Simulation summary

Within r²SCAN, Cs₃AlF₆ (R-3, rhombohedral) is found to have a rate of change of the band gap with pressure of 187 meV/GPa, a calculated band-gap deformation potential dE_g/d ln V of -7.00 eV, a calculated direct-gap volume deformation potential a_V of -7.31 eV and an incompressibility K of 37.4 GPa.
Within r²SCAN, Ba₂HfZrN₄ (P4mm, tetragonal) is found to have a rate of change of the band gap with pressure of -14.9 meV/GPa, a calculated band-gap deformation potential dE_g/d ln V of 1.60 eV, a calculated direct-gap volume deformation potential a_V of 1.58 eV and an incompressibility K of 107 GPa.
Within r2SCAN+U, Ba₂ScMoO₆ (I4/mmm, tetragonal) is found to have a rate of change of the band gap with pressure of -12.0 meV/GPa, a calculated band-gap deformation potential dE_g/d ln V of 1.91 eV, a calculated direct-gap volume deformation potential a_V of 1.91 eV, a d ln μ/d ln V of the magnetic moment μ of 0.45 and an incompressibility K of 159 GPa.
NaCHN₄·H₂O (Pmma, orthorhombic) was studied in r2SCAN+rVV10, where its rate of change of the band gap with pressure equals -131 meV/GPa, its calculated band-gap deformation potential dE_g/d ln V equals 3.46 eV, its calculated direct-gap volume deformation potential a_V equals 3.43 eV and its incompressibility K equals 26.4 GPa.
Within r2SCAN+rVV10, PbAl2I2Br6 (C2/m) is found to have a rate of change of the band gap with pressure of -111 meV/GPa, a calculated band-gap deformation potential dE_g/d ln V of 1.03 eV, a calculated direct-gap volume deformation potential a_V of 0.37 eV and an incompressibility K of 9.3 GPa.
Within r2SCAN+rVV10, La₂CuGaSe₅ (Cmc2₁, orthorhombic) is found to have a rate of change of the band gap with pressure of -12.7 meV/GPa, a calculated band-gap deformation potential dE_g/d ln V of 0.70 eV, a calculated direct-gap volume deformation potential a_V of 0.70 eV and an incompressibility K of 55.1 GPa.
CuCrO2 (P63/mmc) was studied in r2SCAN+U, where its rate of change of the band gap with pressure equals 8.7 meV/GPa, its calculated band-gap deformation potential dE_g/d ln V equals -1.39 eV, its calculated direct-gap volume deformation potential a_V equals -1.71 eV, its d ln μ/d ln V of the magnetic moment μ equals 0.27 and its incompressibility K equals 159 GPa. In experiments on CuCrO2 (delafossite, rhombohedral, R-3m), the bulk modulus is 156 GPa (powder, high-pressure XRD).
Within r²SCAN, BaSO4 (Pnma) is found to have a rate of change of the band gap with pressure of 103 meV/GPa, a calculated band-gap deformation potential dE_g/d ln V of -6.01 eV, a calculated direct-gap volume deformation potential a_V of -5.71 eV and an incompressibility K of 58.4 GPa. In the lab, it shows a bulk modulus of 55 GPa (barite, 298 K, adiabatic, Voigt-Reuss-Hill average).
CdGaSbTe (R3m, rhombohedral) was studied in r2SCAN+rVV10, where its rate of change of the band gap with pressure equals 102 meV/GPa, its calculated band-gap deformation potential dE_g/d ln V equals -4.90 eV, its calculated direct-gap volume deformation potential a_V equals -4.90 eV and its incompressibility K equals 47.8 GPa.
K₂PtTe₃O₁₂ (R-3m, rhombohedral) was studied in r²SCAN, where its rate of change of the band gap with pressure equals 62.2 meV/GPa, its calculated band-gap deformation potential dE_g/d ln V equals -7.12 eV, its calculated direct-gap volume deformation potential a_V equals -7.12 eV and its incompressibility K equals 115 GPa.
Within r²SCAN, K₂Ga₂O(BO₃)₂ (P321, trigonal) is found to have a rate of change of the band gap with pressure of 62.0 meV/GPa, a calculated band-gap deformation potential dE_g/d ln V of -3.39 eV, a calculated direct-gap volume deformation potential a_V of -3.42 eV and an incompressibility K of 54.7 GPa.
Within r²SCAN, petedunnite (CaZnSi2O6) (C2/c) is found to have a rate of change of the band gap with pressure of 34.2 meV/GPa, a calculated band-gap deformation potential dE_g/d ln V of -3.85 eV, a calculated direct-gap volume deformation potential a_V of -4.18 eV and an incompressibility K of 112 GPa. As measured, it has a bulk modulus of 109.6 GPa (single crystal, high-pressure single-crystal X-ray diffraction).
Within r²SCAN, Rb₂SnO₂ (P2₁2₁2₁, orthorhombic) is found to have a rate of change of the band gap with pressure of 58.3 meV/GPa, a calculated band-gap deformation potential dE_g/d ln V of -1.14 eV, a calculated direct-gap volume deformation potential a_V of -1.14 eV and an incompressibility K of 19.5 GPa.
Cr₂F₇ (Imma, orthorhombic) was studied in r2SCAN+U, where its rate of change of the band gap with pressure equals 4.1 meV/GPa, its calculated band-gap deformation potential dE_g/d ln V equals -0.07 eV, its calculated direct-gap volume deformation potential a_V equals -0.07 eV, its d ln μ/d ln V of the magnetic moment μ equals 0.02 and its incompressibility K equals 17.8 GPa.
Within r2SCAN+rVV10, C6H9Br2IN2 (P-1) is found to have a rate of change of the band gap with pressure of -72.4 meV/GPa, a calculated band-gap deformation potential dE_g/d ln V of 0.86 eV, a calculated direct-gap volume deformation potential a_V of 0.50 eV and an incompressibility K of 11.9 GPa.
In₃AsTeSe₂ (Cm, monoclinic) was studied in r2SCAN+rVV10, where its rate of change of the band gap with pressure equals 76.3 meV/GPa, its calculated band-gap deformation potential dE_g/d ln V equals -2.40 eV and its incompressibility K equals 31.4 GPa.
Mg₆ZnMnO₈ (P4/mmm, tetragonal) was studied in r2SCAN+U, where its rate of change of the band gap with pressure equals 21.0 meV/GPa, its calculated band-gap deformation potential dE_g/d ln V equals -3.51 eV, its d ln μ/d ln V of the magnetic moment μ equals 0.09 and its incompressibility K equals 167 GPa.
Within r2SCAN+rVV10, Sb₂Se₂S (R3m, rhombohedral) is found to have a rate of change of the band gap with pressure of -114 meV/GPa, a calculated band-gap deformation potential dE_g/d ln V of 3.66 eV, a calculated direct-gap volume deformation potential a_V of 3.66 eV and an incompressibility K of 32.2 GPa.
NiCr₃(SO₄)₆ (R3, rhombohedral) was studied in r2SCAN+U, where its rate of change of the band gap with pressure equals 26.3 meV/GPa, its calculated band-gap deformation potential dE_g/d ln V equals -1.59 eV, its calculated direct-gap volume deformation potential a_V equals -1.93 eV, its d ln μ/d ln V of the magnetic moment μ equals 0.22 and its incompressibility K equals 60.5 GPa.
Ag₅Cr₂F₁₂ (C2/m, monoclinic) was studied in r2SCAN+U, where its rate of change of the band gap with pressure equals -12.0 meV/GPa, its calculated band-gap deformation potential dE_g/d ln V equals 0.65 eV, its calculated direct-gap volume deformation potential a_V equals 0.32 eV, its d ln μ/d ln V of the magnetic moment μ equals 0.08 and its incompressibility K equals 53.7 GPa.
monoclinic CsHSO₄ was studied in r²SCAN, where its rate of change of the band gap with pressure equals 239 meV/GPa, its calculated band-gap deformation potential dE_g/d ln V equals -4.24 eV, its calculated direct-gap volume deformation potential a_V equals -4.19 eV and its incompressibility K equals 17.7 GPa.
Within r2SCAN+U, Fe₂(PO₄)Cl (C2/c, monoclinic) is found to have a rate of change of the band gap with pressure of -29.2 meV/GPa, a calculated band-gap deformation potential dE_g/d ln V of 2.67 eV, a calculated direct-gap volume deformation potential a_V of 2.65 eV, a d ln μ/d ln V of the magnetic moment μ of 0.04 and an incompressibility K of 91.4 GPa.
In2Si2O7 (C2/m) was studied in r²SCAN, where its rate of change of the band gap with pressure equals 46.7 meV/GPa, its calculated band-gap deformation potential dE_g/d ln V equals -7.86 eV, its calculated direct-gap volume deformation potential a_V equals -7.86 eV and its incompressibility K equals 168 GPa.
ZrTi2Pd4Sb4 (I-42m) was studied in r²SCAN, where its rate of change of the band gap with pressure equals 6.6 meV/GPa, its calculated band-gap deformation potential dE_g/d ln V equals -0.76 eV, its calculated direct-gap volume deformation potential a_V equals -0.95 eV and its incompressibility K equals 114 GPa.
Within r2SCAN+rVV10, RbNdS₂ (R-3m, rhombohedral) (remark: 4f levels left out) is found to have a rate of change of the band gap with pressure of -41.9 meV/GPa, a calculated band-gap deformation potential dE_g/d ln V of 1.88 eV, a calculated direct-gap volume deformation potential a_V of 2.23 eV and an incompressibility K of 44.9 GPa.
Within r²SCAN, BaIrF₆ (R-3, rhombohedral) is found to have a rate of change of the band gap with pressure of -21.6 meV/GPa, a calculated band-gap deformation potential dE_g/d ln V of 0.92 eV, a d ln μ/d ln V of the magnetic moment μ of 0.02 and an incompressibility K of 42.5 GPa.
Nd₂AlO₃N (I4mm, tetragonal) was studied in r²SCAN (remark: 4f levels left out), where its rate of change of the band gap with pressure equals -3.6 meV/GPa, its calculated band-gap deformation potential dE_g/d ln V equals 0.69 eV, its calculated direct-gap volume deformation potential a_V equals 0.99 eV and its incompressibility K equals 191 GPa.
Within r²SCAN, Sr₄Ga(CN₂)N₃ (P2₁/c, monoclinic) is found to have a rate of change of the band gap with pressure of 81.3 meV/GPa, a calculated band-gap deformation potential dE_g/d ln V of -4.90 eV, a calculated direct-gap volume deformation potential a_V of -4.88 eV and an incompressibility K of 60.2 GPa.
PdF2-type CoF₂ was studied in r2SCAN+U, where its rate of change of the band gap with pressure equals -5.2 meV/GPa, its calculated band-gap deformation potential dE_g/d ln V equals 0.67 eV, its calculated direct-gap volume deformation potential a_V equals 0.67 eV, its d ln μ/d ln V of the magnetic moment μ equals 0.05 and its incompressibility K equals 128 GPa. When CoF2 (P42/mnm) is measured, the bulk modulus is 104 GPa (at room temperature, by x-ray diffraction under pressure).
Within r²SCAN, Sr₂NdCu₂GaO₇ (Ima2, orthorhombic) (remark: 4f levels left out; 4f moments left out) is found to have a rate of change of the band gap with pressure of 2.2 meV/GPa, a calculated band-gap deformation potential dE_g/d ln V of -0.28 eV, a calculated direct-gap volume deformation potential a_V of -0.70 eV, a d ln μ/d ln V of the magnetic moment μ of 0.18 and an incompressibility K of 125 GPa.
PbGeS₃ (P2₁/c, monoclinic) was studied in r2SCAN+rVV10, where its rate of change of the band gap with pressure equals -40.6 meV/GPa, its calculated band-gap deformation potential dE_g/d ln V equals 1.05 eV and its incompressibility K equals 25.8 GPa.
SnSe₂ (Fd-3m, cubic) was studied in r2SCAN+rVV10, where its rate of change of the band gap with pressure equals -70.4 meV/GPa, its calculated band-gap deformation potential dE_g/d ln V equals 2.83 eV, its calculated direct-gap volume deformation potential a_V equals 1.69 eV and its incompressibility K equals 40.2 GPa.